First-principles data

rocksalt CdO / PBEsol (remark: without LO-TO splitting) / ω_max(Γ) 254 cm-1 [lab value: highest zone-centre phonon 262 cm⁻¹ (rocksalt, infrared measurements)]
Ga3VO7 in R3m, -1% biaxial strain in the (11-20) plane / r2SCAN / average volume per atom 11.8 A^3/atom
POBr in P4/nmm / r2SCAN+D3(BJ) / hole effective mass (harmonic mean over directions) 0.549 mₑ
Mg2ScZrAu2In2 in P-4m2 / PBEsol / intrinsic resistivity at 300 K 42.0 micro-ohm cm
GeSi5 in Imm2, -1.5% uniaxial strain along [010] / optB88-vdW / theoretical bandgap energy 0.49 eV
Ti2V2Pt in I4/mmm / LAK / theoretical bandgap energy 0.00 eV
In2GaNSb2 in P3m1, +3% biaxial strain in the (11-20) plane / HSE06 / electronic density of states near the Fermi level (within about 0.2 eV) 0.139 states/eV per atom
AgCuIn2Te4 in I-42m, -2% biaxial strain in the (001) plane / HSE06 / average volume per atom 31.8 A^3/atom
Cd2SiGeN4 in I-4 / PBEsol / ΔH_f -0.36 eV per atom
CaCuGeSi2 in I4mm / optB88-vdW / ΔH_f -0.23 eV per atom
ordered Ta2Si0.25Ge0.75 in P422 / MACE-MPA-0 (machine-learned potential) (remark: without LO-TO splitting) / ω_max(Γ) 348 cm-1
La2YTl3Se6 in C2/m / SevenNet-l3i5 (machine-learned potential) / incompressibility 36 GPa
gamma-P3N5, -3% uniaxial strain along [100], other dimensions held / DD-r2SCANH / theoretical minimum direct band gap 5.558 eV
Hf2CSb in P63/mmc / PBEsol / average volume per atom 16.9 A^3/atom
W4TiC5 in P-6m2 / HSE06 (remark: doubtful: it includes the strain energy of another functional's geometry) / ΔH_f -0.21 eV per atom
HfTaMo4 in Cmmm / r2SCAN / intrinsic resistivity at 300 K 6.1 micro-ohm cm
ordered Eu5Mg0.5Cd0.5 in I4/mmm / PBEsol / ΔH_f -0.10 eV per atom
CsSrSb in P4/nmm / optB88-vdW / ΔH_f -1.02 eV per atom
Ag2HgPbS2TeSe in P1 / LDA (remark: doubtful: it includes the strain energy of another functional's geometry) / ΔH_f -0.10 eV per atom
CsTiO6I in P312, -1% biaxial strain in the (0001) plane / HSE06 / theoretical minimum direct band gap 3.808 eV
AgCu2I4 in P-42m / r2SCAN / length of lattice vector a 5.986 Å / cell length c 6.360 Å / density ρ 5.410 g cm⁻³ / average nearest-neighbour interatomic distance 2.621 Å / distance from silver to the closest atom in its first coordination shell 2.793 Å / largest Ag–ligand distance in the first coordination shell 2.793 Å
AlPTe3Se in P1 / vdW-DF3-opt2 / average volume per atom 30.5 A^3/atom
Zn2SnTe3Se in Cm / HISS+SOC / conduction-band effective mass 0.15 mₑ
Ag2SiSe2Te in Cmc21 / PBEsol (remark: doubtful) / mean phonon thermal conductivity κ_ph at a temperature of 300 K 0.643 W/(m K) / average lattice thermal conductivity of the isotopically pure crystal at 300 K 0.648 W/(m K)
Na2Li2Cl3Br in P4/mmm / LDA (remark: doubtful: it includes the strain energy of another functional's geometry) / alloy formation enthalpy from the Pm-3m parent compounds Li4Cl3Br and Na4Cl3Br 28.39 meV/atom
CaHgNi4 in F-43m / PBEsol+DMFT / largest long-lived d-shell local moment in the paramagnetic state 0.233 Bohr magnetons / largest instantaneous d-shell magnetic moment 0.978 Bohr magnetons / QP mass enhancement 1.976
Al2B3N5 in I-4m2, at 10 GPa / HSE06 / length of lattice vector a 2.703 Å / cell length c 19.86 Å / density ρ 3.579 g cm⁻³ / average nearest-neighbour interatomic distance 1.659 Å / distance from aluminum to the closest atom in its first coordination shell 1.798 Å / largest Al–ligand distance in the first coordination shell 1.808 Å
Nb2C in Pnnm / LDA (remark: doubtful: it includes the strain energy of another functional's geometry) / ΔE (vs. P-3m1 phase) -18.67 meV/atom
wolframite-type ScNbO4 in P2/c / HSE06 / theoretical minimum direct band gap 5.179 eV [lab value: optical gap 4.8 eV (from a fit with excitons, not a Tauc plot, at room temperature, by diffuse reflectance, on a powder)]
Ba2SnGe in Amm2 / HSEsol / min. optical phonon freq. at Γ (imag. as negative) 68.95 cm-1
Ca2ZrTiN4 in P4mm / r2SCAN / density ρ 3.890 g cm⁻³ / average nearest-neighbour interatomic distance 2.059 Å / length of lattice vector a 3.859 Å / cell length c 7.888 Å / average first-shell bond length around the Ca site 2.954 Å
LiZrRuBi in F-43m / PBEsol / average volume per atom 17.1 A^3/atom